DFT results

crystal	symmetry	case	experiment	functional	remark	atomic volume [A^3/atom]
fcc cobalt	-	-	volume = 11.13 Å³/atom (291 K, diffraction)	LDA	-	10
diamond-cubic Ge	Fd-3m	-	volume = 22.64 Å³/atom (298 K, diffraction)	PET-MAD-S 1.6 (machine-learned potential)	-	23
Ba2TiSnO6 (barium titanium tin oxide)	Fm-3m	at 6 GPa	-	PBEsol	-	13
VWN2 (vanadium tungsten nitride)	Pmm2	-	-	PBEsol	-	9
K2Au2GeSe4	Fddd	-	-	SevenNet-l3i5+D3(BJ) (machine-learned potential)	-	28
Mg5ZnO6 (magnesium zinc oxide)	P31m	-	-	rigid-ion Morse (force field)	-	12
Hf2Zr2CN3	Imm2	-2% biaxial strain in the (010) plane	-	PET-OMAD-S (machine-learned potential)	-	11
cinnabar mercury telluride	-	at 2 GPa	HgTe (F-43m) at ambient pressure: volume = 34.01 Å³/atom (diffraction)	MACE-MPA-0 (machine-learned potential)	-	31
LiSbS2	C2/c	+0.5% biaxial strain in the (100) plane	-	MACE-MPA-0 (machine-learned potential)	-	22
intermetallic TaTiRe2	P2/m	-	-	PET-MAD-S 1.6 (machine-learned potential)	-	16
BaSrHfSnO6	F-43m	-	-	PBE	-	14
hexagonal boron nitride	-	-	volume = 9.04 Å³/atom (diffraction)	LDA	-	9
CsCl-type AlPd	-	-0.8% uniaxial strain along [110]	-	PBEsol	-	14
Al2PSb	P3m1	-	-	PBEsol	-	25
Ta2W2Ge3Si5	Pm	-	-	PET-OMAD-S (machine-learned potential)	-	14
TiCoGe	P-62m	-	-	MACE-MPA-0 (machine-learned potential)	-	14
wurtzite GaSb	P63mc	-	-	r2SCAN	-	29
CuSc2Al3O8 (copper scandium aluminum oxide)	P1	-	-	MACE-MPA-0 (machine-learned potential)	doubtful	11
Zr3N (zirconium nitride)	R-3c	-	-	MACE-MPA-0 (machine-learned potential)	-	18
GaAlP2 (gallium aluminum phosphide)	R3m	at 0.5 GPa	-	SevenNet-l3i5 (machine-learned potential)	-	21
TaOS	Pmn21	-	-	LDA	-	15
Sn3ZnO4	C2/m	-	-	rev-vdW-DF2	-	17
LuYAl2O6 (lutetium yttrium aluminum oxide)	Imm2	-	-	r2SCAN	-	10
GeSnSSe	R3m	at 2 GPa	-	vdW-DF-cx	-	23
monoclinic indium monoselenide	-	-	-	PBE+D3(BJ)	-	26
Ta2NbP3	P-62m	at 4 GPa	-	SevenNet-l3i5 (machine-learned potential)	-	18
ZrTi3O8 (zirconium titanium oxide)	C222	+1% uniaxial strain along [010]	-	rigid-ion Morse (force field)	-	12
Li2BiSbS4	Pmma	-	-	PBE	-	21
ScTlMo2O8 (scandium thallium molybdenum oxide)	P-3m1	+1.2% uniaxial strain along [0001]	-	PET-OMat-S (machine-learned potential)	-	19
Sc5InN6 (scandium indium nitride)	C2/m	-1.6% biaxial strain in the (001) plane	-	MACE-MPA-0+D3(BJ) (machine-learned potential)	-	11
tantalum pentoxide	Pmmn	-1.5% uniaxial strain along [010]	unstrained Ta2O5 (Pmmm): volume = 12.73 Å³/atom (diffraction)	PBE	-	14
Cs3RbClI3	R-3m	-	-	MACE-MPA-0 (machine-learned potential)	-	46